{"formula": "trigonal Ta₃VZr₄C₄N₄", "sg": "#156", "case": "bismuth incorporated on the tantalum sublattice, 1/6 substitution", "xc": "DFT-PBE", "density of states N(E) averaged over approximately E_F ± 0.4 eV [states/eV per atom]": 0.532}
{"formula": "monoclinic HfTi₃Si₄", "sg": "#6", "case": "neutral vacancy on the silicon sublattice (site 1 of 4), 32-atom host supercell", "xc": "DFT-PBE", "density of states N(E) averaged over approximately E_F ± 0.4 eV [states/eV per atom]": 0.514}
{"formula": "Ti2Pd3Si2", "sg": "R3m", "xc": "DFT-PBEsol", "density of states N(E) averaged over approximately E_F ± 0.4 eV [states/eV per atom]": 0.457}
{"formula": "Hf2InC MAX phase", "sg": "P63/mmc", "case": "Sn substituting for In, under +1.5% of biaxial strain in the (0001) plane (on the ordered crystal's own axes), 25% Sn", "xc": "PW91", "density of states N(E) averaged over approximately E_F ± 0.4 eV [states/eV per atom]": 0.283}
{"formula": "orthorhombic CrMoCN", "sg": "#25", "xc": "DFT-PBE", "density of states N(E) averaged over approximately E_F ± 0.4 eV [states/eV per atom]": 0.450}
{"formula": "tetragonal HfNbC₂", "sg": "#123", "case": "neutral vacancy on the hafnium sublattice, 32-atom host supercell", "xc": "DFT-PBEsol", "density of states N(E) averaged over approximately E_F ± 0.4 eV [states/eV per atom]": 0.284}
{"formula": "trigonal Nb₃VC₂N₂", "sg": "#156", "xc": "r2SCAN+rVV10", "density of states N(E) averaged over approximately E_F ± 0.4 eV [states/eV per atom]": 0.529}
{"formula": "BaPd2P2", "sg": "P4/mmm", "case": "La substituting for Ba, 25% La", "xc": "rSCAN", "density of states N(E) averaged over approximately E_F ± 0.4 eV [states/eV per atom]": 0.294}
{"formula": "Li2Sr", "sg": "Fd-3m", "case": "Na substituting for Sr, 1 in 16", "xc": "DFT (r2SCAN)", "density of states N(E) averaged over approximately E_F ± 0.4 eV [states/eV per atom]": 0.712}
{"formula": "monoclinic AlB₃P₄", "sg": "#12", "xc": "rVV10", "density of states N(E) averaged over approximately E_F ± 0.4 eV [states/eV per atom]": 0.089}
{"formula": "cubic TaSi₃Ge₄", "sg": "#215", "case": "aluminum incorporated on the silicon sublattice, dopant: Al, 8.33%", "xc": "DFT (LDA)", "remark": "doubtful", "density of states N(E) averaged over approximately E_F ± 0.4 eV [states/eV per atom]": 0.318}
{"formula": "C14 TaCo₂", "sg": "#194", "case": "ruthenium incorporated on the cobalt sublattice (site 2 of 2), 1/24 substitution", "xc": "DFT-PBE", "density of states N(E) averaged over approximately E_F ± 0.4 eV [states/eV per atom]": 1.406, "spin polarization ratio near the Fermi energy [%]": -6.07, "maximum local spin moment [μ_B]": 0.531}
{"formula": "L12 Cu3Au", "sg": "Pm-3m", "xc": "DFT-PBE", "density of states N(E) averaged over approximately E_F ± 0.4 eV [states/eV per atom]": 0.306}
{"formula": "Zn2La", "sg": "Fd-3m", "xc": "DFT-PBE", "density of states N(E) averaged over approximately E_F ± 0.4 eV [states/eV per atom]": 0.615}
{"formula": "hexagonal CuAl", "sg": "#187", "xc": "DFT-PBE", "density of states N(E) averaged over approximately E_F ± 0.4 eV [states/eV per atom]": 0.269}
{"formula": "monoclinic Si₇C", "sg": "#12", "xc": "DFT-PBE", "density of states N(E) averaged over approximately E_F ± 0.4 eV [states/eV per atom]": 0.094}
{"formula": "orthorhombic YHf₂Zr", "sg": "#25", "xc": "DFT-PBEsol", "density of states N(E) averaged over approximately E_F ± 0.4 eV [states/eV per atom]": 0.967}
{"formula": "tetragonal BaAl₄", "sg": "#139", "case": "neutral vacancy on the aluminum sublattice (4-fold site), 25-atom host supercell", "xc": "DFT-PBEsol", "density of states N(E) averaged over approximately E_F ± 0.4 eV [states/eV per atom]": 0.333}
{"formula": "monoclinic HfZrTi₂N₄", "sg": "#12", "case": "neutral vacancy on the nitrogen sublattice (next to 2 Hf, 3 Ti and 1 Zr), 32-atom host supercell", "xc": "DFT-PBEsol", "density of states N(E) averaged over approximately E_F ± 0.4 eV [states/eV per atom]": 0.390}
{"formula": "Mo", "sg": "Im-3m", "case": "W substituting for Mo, 12.5% W", "xc": "r2SCAN+rVV10", "density of states N(E) averaged over approximately E_F ± 0.4 eV [states/eV per atom]": 0.573}
{"formula": "trigonal Hf₂ZrCN₂", "sg": "#164", "xc": "DFT (r2SCAN)", "density of states N(E) averaged over approximately E_F ± 0.4 eV [states/eV per atom]": 0.272}
{"formula": "trigonal Ga₃PAsSb", "sg": "#156", "xc": "DFT-PBE", "density of states N(E) averaged over approximately E_F ± 0.4 eV [states/eV per atom]": 0.041}
{"formula": "RuCoNiAl", "sg": "F-43m", "case": "neutral Al vacancy, 32-atom cell", "xc": "DFT-PBEsol", "density of states N(E) averaged over approximately E_F ± 0.4 eV [states/eV per atom]": 1.347, "spin polarization ratio near the Fermi energy [%]": -13.38, "total spin moment per cell [μ_B]": 12.85, "maximum local spin moment [μ_B]": 1.057}
{"formula": "hexagonal Fe₂SeTe", "sg": "#187", "case": "arsenic incorporated on the selenium sublattice, 1/8 substitution", "xc": "DFT-PBE", "density of states N(E) averaged over approximately E_F ± 0.4 eV [states/eV per atom]": 1.052, "spin polarization ratio near the Fermi energy [%]": -42.44, "maximum local spin moment [μ_B]": 2.362}
{"formula": "anti-Th3P4-type La₄Bi₃", "xc": "DFT-PBE", "remark": "doubtful", "density of states N(E) averaged over approximately E_F ± 0.4 eV [states/eV per atom]": 1.030}
{"formula": "cubic TaC", "case": "boron incorporated on the carbon sublattice, 1/16 substitution", "xc": "optB88-vdW", "density of states N(E) averaged over approximately E_F ± 0.4 eV [states/eV per atom]": 0.329}
{"formula": "Ag", "xc": "rev-vdW-DF2", "density of states N(E) averaged over approximately E_F ± 0.4 eV [states/eV per atom]": 0.286, "modulus of rigidity (Hill average) [GPa]": 29.90, "Hill-averaged Young's modulus [GPa]": 81.40, "elastic stiffness constant C11 [GPa]": 119.1, "elastic stiffness constant C12 [GPa]": 87.17, "elastic stiffness constant C44 [GPa]": 45.47, "measured": "shear modulus = 28 GPa (single crystal), Young's modulus = 75 GPa (fcc), C11 = 124 GPa (single crystal, 300 K), C12 = 92 GPa (cubic, single crystal, 298 K, adiabatic), C44 = 46.1 GPa (single crystal)"}
{"formula": "rhombohedral WSiC₂", "sg": "#160", "case": "boron incorporated on the silicon sublattice, 1/7 substitution", "xc": "DFT-PBE", "density of states N(E) averaged over approximately E_F ± 0.4 eV [states/eV per atom]": 0.361}
{"formula": "hexagonal BaSi₂", "sg": "#191", "case": "neutral interstitial silicon, 36-atom host supercell", "xc": "DFT-PBE", "density of states N(E) averaged over approximately E_F ± 0.4 eV [states/eV per atom]": 0.518}
{"formula": "TiSi", "sg": "Cmmm", "xc": "LAK", "density of states N(E) averaged over approximately E_F ± 0.4 eV [states/eV per atom]": 0.532}
{"formula": "monoclinic NbW₃S₄Se₄", "sg": "#6", "xc": "PBE+D3(BJ)", "remark": "doubtful", "density of states N(E) averaged over approximately E_F ± 0.4 eV [states/eV per atom]": 0.254}
{"formula": "hexagonal NbMoS₄", "sg": "#187", "xc": "DFT (LDA)", "remark": "doubtful: the average over energy may be far from the value at the Fermi level itself, and can even change the other way", "density of states N(E) averaged over approximately E_F ± 0.4 eV [states/eV per atom]": 0.370}